HSEsol gives TiW$_3$N$_4$ in #187 a density of states within about 0.2 eV of the Fermi level of 0.277 states/eV per atom. HISS gives Ca4Au in Pm-3m a volume of 40 Å³ per atom. HSE06+BSE gives LaHBrI in #160 (1.5 GPa) (remark: doubtful) a binding energy of the lowest direct exciton of 0.405 eV, an energy of the lowest bright exciton of 3.993 eV and a refractive index at 589 nm with excitons of 2.397. SOGGA11 predicts that Li2PdO3 in C2/m has a calculated smallest direct gap of 1.759 eV. As measured, it has a band gap of 2.29 eV (UV-vis diffuse reflectance). PBEsol gives Mg$_2$PtAg in #225 an energy of formation of -0.6 eV per atom. PET-MAD-S 1.6 (machine-learned potential) gives NaInS2 in P3m1 (remark: without LO-TO splitting) a top optical phonon of 305 cm⁻¹. When NaInS2 (rhombohedral layered, R-3m) is measured, the highest zone-centre phonon is 293 cm⁻¹ (film, 300 K, Raman). PBEsol predicts that ZrNbZn in I4mm has an energy of formation of 0.0 eV per atom. PBEsol predicts that Cs6Au4BrCl in I4/mmm has a volume of 36 Å³ per atom. r²SCAN+rVV10 gives Ge$_3$P$_4$ in #227 a volume of 19 Å³ per atom. DSH predicts that Sc$_2$InYN$_4$ in #10 has a calculated smallest direct gap of 1.983 eV. r²SCAN+D3(BJ) predicts that Zr$_2$PbGeS$_6$Se$_2$ in #8 ((100) biaxial strain, ε = -0.5%) has a lowest optical phonon at the zone centre (negative if imaginary) of 31.53 cm⁻¹. rMS-RPBEl gives HfSb$_2$ in #129 ([110], [001] shear strain component = +2.25%) a density of states within about 0.2 eV of the Fermi level of 0.360 states/eV per atom, an energy relative to the unstrained cell of 1.027 meV/atom and a shear stress of 0.605 GPa.